In experiments on bulk GdAlO3 (Pnma), the optical gap is 7.08 eV (host exciton energy).
Q: What does HSE12s give for the (100) surface of GdAlO3 perovskite [Pnma] (10.6 Å film)?
A: The calculated band gap E_g is 5.06 eV.